Computed values

Crystal  Space group  Case  Functional  Remark  Result  measured
HfSn$_{2}$GeO$_{8}$  Pmmm  -  CAM-B3LYP  -  calculated smallest direct gap 6.236 eV  -
SrYAl$_{4}$  F-43m  (110)-plane biaxial strain: +1%  OFR2  -  volume per atom 21.5 A^3/atom  -
CaFe$_{2}$Si$_{2}$  I4/mmm  uniaxial [100] strain of +2%, laterally clamped  PBEsol  -  lowest zone-center optical phonon frequency (negative if imaginary) 190.6 cm^-1  -
In$_{3}$AlN$_{2}$As$_{2}$  Cm  -  PET-OMat-S (machine-learned potential)  -  volume per atom 22.2 A^3/atom  -
B5N2P2As  I-4m2  at 5 GPa  PBEsol  -  lowest zone-center optical phonon frequency (negative if imaginary) 170.8 cm^-1  -
alpha-VIr  Cmmm  -  PBEsol  -  lowest zone-center optical phonon frequency (negative if imaginary) 122.0 cm^-1  -
vacancy-ordered double perovskite Rb$_{2}$SnCl$_{6}$  -  -  LDA  -  volume per atom 26.0 A^3/atom  volume 28.94 Å³/atom (diffraction)
AgCd$_{2}$AlTe$_{4}$  I-42m  (001)-plane biaxial strain: -1.5%  PBEsol  without LO-TO splitting  maximum zone-center phonon frequency (no LO-TO splitting) 298 cm^-1  -
SrPd2Sn  C2/m  -  PBEsol  -  volume per atom 23.3 A^3/atom  -
Rb$_{3}$AuI$_{2}$  Immm  -  PET-MAD-S 1.6 (machine-learned potential)  -  volume per atom 47.6 A^3/atom  -
NbMoSeTe$_{3}$  P3m1  (0001)-plane biaxial strain: -3%  rVV10  doubtful: two programs disagree under rVV10  N(E) within ~0.2 eV of E$_{F}$ 0.612 states/eV per atom  -
Li$_{2}$Ta$_{3}$Nb$_{3}$O$_{16}$  C2  -  LDA  doubtful: it includes the strain energy of another functional's geometry  mixing enthalpy with respect to C2/c LiTa$_{3}$O$_{8}$ and C2/c LiNb$_{3}$O$_{8}$ -0.094 meV/atom  -
AgRhS2  R-3m  -  PET-OMat-S (machine-learned potential)  without LO-TO splitting  maximum zone-center phonon frequency (no LO-TO splitting) 381 cm^-1  -
AgBC$_{4}$N$_{4}$  P-43m  uniaxial [111] strain of +2.25%, laterally clamped  LDA  -  total energy per atom referenced to zero strain 1.681 meV/atom; applied uniaxial stress (σ > 0 for tension) 1.349 GPa  -
SnPbGe2CSi3  Pm  -  MACE-MPA-0 (machine-learned potential)  doubtful: it relaxed to a cell whose proportions differ from the given one's by over 8%  v$_{t}$ (polycrystal) 1.643 km/s; θ$_{D}$^el 197.0 K  -
ScRbO$_{2}$  R-3m  -  HSE06  -  strong-absorption onset (α = 10 μm⁻¹) 5.837 eV; optical reflectivity at a wavelength of 589 nm 9.223 %; RI at 589 nm 1.872; imaginary refractive index (589 nm) 0.000; RI at 193 nm 2.369; imaginary refractive index (193 nm) 0.290  -
MgMn$_{3}$SeTe$_{3}$  C2  -  HISS  -  calculated E$_{g}$ 3.03 eV  -
Cd$_{2}$HgMg$_{2}$S$_{5}$  R3m  -  r²SCAN  -  density ρ 4.310 g/cm³; mean distance to the closest neighbouring atom 2.491 Å; unit cell dimension a 4.105 Å; c-axis lattice parameter 50.23 Å; avg. NN distance at the Mg site (4 neighbors) 2.474 Å  -
HfGeN$_{2}$O  I4mm  -  MS0  doubtful: the gap is so narrow that the bands may be crossed or inverted  calculated E$_{g}$ 0.05 eV  -
SnSi$_{5}$  Imm2  -  r²SCAN  -  hole effective mass m$_{h}$* harmonically averaged over directions 0.196 m₀  -
AuCd$_{2}$Ga  R3m  at the lattice parameters of AuIn$_{2}$Ga  HSE06  -  calculated E$_{g}$ 0.00 eV  -
SrPtGe3  I4mm  on the lattice of SrNiGe3  HSE06  -  calculated E$_{g}$ 0.00 eV  unstrained SrPtGe3 (BaNiSn3 type, I4mm): band gap 0 eV (a metal, no gap)
TaNbMn  Imma  -  r²SCAN  doubtful  volume per atom 16.2 A^3/atom  -
SnGeO4  Cmmm  -  HSE06  -  calculated smallest direct gap 2.929 eV  -
Mg$_{2}$AgInSe$_{4}$  I-42m  (100)-plane biaxial strain: -1.5%  r²SCAN  -  ε(0) 8.1  -
Mg2ScAl3O8  R-3m  -  LDA  -  calculated E$_{g}$ 4.44 eV  -
Sc$_{2}$InAl$_{3}$N$_{6}$  P-3m1  (0001)-plane biaxial strain: +1.6%  PET-OMAD-S (machine-learned potential)  -  volume per atom 10.2 A^3/atom  -
Ag$_{2}$InGaSe$_{2}$Te$_{2}$  C2  -  HSE06  -  volume per atom 29.6 A^3/atom  -
Au$_{2}$SnIn  Fm-3m  -  PET-OMat-S (machine-learned potential)  without LO-TO splitting  maximum zone-center phonon frequency (no LO-TO splitting) 86 cm^-1  -
BaSiF$_{6}$  Fm-3m  -  PET-MAD-S 1.6 (machine-learned potential)  -  lowest zone-center optical phonon frequency (negative if imaginary) -48.35 cm^-1  -
ordered Sr$_{0.5}$Ca$_{0.5}$S  P4/mmm  (001)-plane biaxial strain: +3%  PBEsol  -  calculated E$_{g}$ 2.27 eV  -
CdGaAlSTeSe2  P1  -  r²SCAN  -  calculated E$_{g}$ 2.23 eV  -